First-principles data

NiPdTe [Pnma] by r²SCAN, at 300 K with vibrations → volume at 300 K with vibrations by r2SCAN 16.89 Å³ per atom
B19 WIr [#51] by r²SCAN, at 300 K with vibrations → volume at 300 K with vibrations by r2SCAN 14.96 Å³ per atom; vs observed: volume 14.78 Å³/atom (diffraction)
cubic O6 Sc3 Ti1 [#206] by r²SCAN, at 300 K with vibrations → volume at 300 K with vibrations by r2SCAN 11.77 Å³ per atom
tetragonal Ba1 Cu1 Sn3 [#107] by r²SCAN+rVV10, at 300 K with vibrations → volume at 300 K with vibrations by r2SCAN 26.84 Å³ per atom
Y₃In₂Ga₃O₁₂ garnet by r²SCAN, at 300 K with vibrations → volume at 300 K with vibrations by r2SCAN 12.59 Å³ per atom
SrRuO4 [I41/a] by r²SCAN, at 300 K with vibrations → volume at 300 K with vibrations by r2SCAN 14.75 Å³ per atom
ScAlGe [Cmcm] by r²SCAN, at 300 K with vibrations → volume at 300 K with vibrations by r2SCAN 18.11 Å³ per atom
orthorhombic Bi1 Sc3 Te2 [#71] by r²SCAN+rVV10, at 300 K with vibrations → volume at 300 K with vibrations by r2SCAN 26.03 Å³ per atom